First-principles data

formula	symmetry	case	theory	remark	result	measured
Sc2ZrGa9	P4/mmm	neutral Ga vacancy (site 4 of 4), 24-atom cell	PBEsol	-	DOS within ~0.4 eV of EF 0.346 states/eV per atom	-
orthorhombic LiCaBi(1 0 0)	#62	slab thickness = 11.5 Å	HSE06	doubtful: the cell's symmetry or starting geometry may have kept it from a lower structure	ionisation energy 3.70 eV	-
tetragonal Sc3MnNi2(1 1 0)	#123	slab thickness = 8.8 Å	PBEsol	-	vacuum work function 3.48 eV	-
trigonal AlSnO3	#162	Cd_Al, 1 out of 6	WC	-	calculated max. energy gap near EF 1.518 eV; calculated energy separation between the highest filled and lowest empty states 0.000 eV	-
orthorhombic La2Au3Cu	#25	neutral Cu_Au (next to 3 Au), 24-atom host supercell	PBEsol	-	DOS within ~0.4 eV of EF 0.694 states/eV per atom	-
tetragonal Nb5Se4	#87	Gd_Nb (12-fold site), 1 out of 15	PBEsol	-	unit cell dimension a 9.929 Å; c lattice constant 3.411 Å; average distance from the dopant site to its 12 nearest neighbors 2.927 Å; change in average atomic volume 1.698 %	-
rhombohedral CsO3Br(11-20)	#160	slab thickness = 6.4 Å	PBEsol	-	ionisation energy 6.49 eV	-
tetragonal V5W2Cr	#139	Cu_Cr, 1 out of 4	PET-OMat-S (machine-learned potential)	-	substitution energy E_sub 0.61 eV	-
LuPb2	I4/mmm	-	r²SCAN	-	DOS within ~0.2 eV of EF 0.817 states/eV per atom; Fermi velocity averaged over the Fermi surface 6.895 10⁵ m/s	-
SrSbAsO6	P312	-	HSE06	-	unit cell dimension a 5.076 Å; c lattice constant 5.428 Å; theoretical density 5.215 g/cm^3; average nearest-neighbor distance 1.933 Å; minimum atomic pair distance r_min 1.840 Å	-
rhombohedral Hf3ZrCo4	#166	-	r²SCAN	-	DOS within ~0.4 eV of EF 0.468 states/eV per atom; spin polarisation in the vicinity of the Fermi level 63.47 %; maximum site-projected spin moment 1.441 μ_B	-
monoclinic InAl5N5As	#8	-	r²SCAN	-	DOS within ~0.4 eV of EF 0.034 states/eV per atom	-
Ga4SeS3	C2/m	-	rVV10	-	ΔEf -0.70 eV/atom	-
RhNi4Cu4	I4/mmm	(001) surface, 7.0 Å film	PBEsol	doubtful	net magnetic moment μ 0.13 μB per atom	-
monoclinic In8Te2Se3S3	#6	neutral In_Te (site 2 of 2), 32 atoms per supercell, pure elements as reference	r²SCAN+D3(BJ)	-	defect formation energy 2.37 eV	-
ε-Fe2N-type tungsten semicarbide	-	-	SOGGA	-	DOS within ~0.4 eV of EF 0.541 states/eV per atom	-
monoclinic K2Zn2ScInCl12	#5	-	r²SCAN	-	ΔEf -1.81 eV/atom	-
tetragonal manganese mononitride (MnN)	#139	B_N, 1 out of 16	PBEsol+DMFT	-	maximum long-time d-shell magnetic moment in the paramagnetic phase 3.317 μ_B; largest instantaneous d-shell moment m_inst 3.562 μ_B	-
LaPbSbO6	P312	-	HSE06	-	calculated max. energy gap near EF 3.713 eV; calculated energy separation between the highest filled and lowest empty states 3.713 eV	-
rhombohedral Sc3S2(0001)	#167	slab thickness = 11.7 Å	r²SCAN+D3(BJ)	-	vacuum work function 4.09 eV	-
rhombohedral TiVC(11-20)	#160	slab thickness = 6.0 Å	v2-sregTM	-	vacuum work function 3.35 eV	-
monoclinic W3MoS3Se5	#6	neutral S_i, 24-atom host supercell	PBE0	-	calculated max. energy gap near EF 1.678 eV; calculated energy separation between the highest filled and lowest empty states 1.678 eV	-
Cu2MoCl6	-	neutral V_Cu in a sheet, 36-atom host supercell	PBEsol	-	total spin moment ms of the cell 7 μ_B; maximum site-projected spin moment 1.540 μ_B	-
monoclinic Cd4HgS4Te	#8	-	r²SCAN+rVV10	doubtful	directionally averaged hole effective mass (harmonic mean) 0.504 m0	-
orthorhombic Rh2Ir5Pt	#21	-	PBEsol	-	B0 354 GPa	-
cubic Mn2FeGa(1 1 0)	#225	slab thickness = 6.1 Å	HSE06	doubtful: it includes the strain energy of another functional's geometry	E_surf 1.33 J/m²	-
beta-NaFeO2-type magnesium tin nitride(1 0 0)	-	slab thickness = 5.9 Å	LDA	-	calculated lowest direct band-gap energy E_dir 0.780 eV	bulk MgSnN2 (alloy, Fm-3m): band gap = 2.3 eV
monoclinic IrSb2	#14	-	HSE06	-	calculated lowest direct band-gap energy E_dir 1.103 eV	-
monoclinic Hf2Au8Zn	#12	-	HSE06	-	DOS within ~0.4 eV of EF 0.248 states/eV per atom	-
trigonal Hg5ZnS6	#156	Ag_Hg (site 2 of 5), 1 out of 20	PET-OMat-S (machine-learned potential)	-	substitution energy E_sub 0.42 eV	-
Hf2TlC	P63/mmc	(10-10) surface, 5.7 Å film	r²SCAN	-	E_surf 2.16 J/m²	-
monoclinic Sr4Ca3Au2	#12	neutral V_Sr (15-fold site), 27-atom host supercell	r²SCAN	-	DOS within ~0.4 eV of EF 0.878 states/eV per atom	-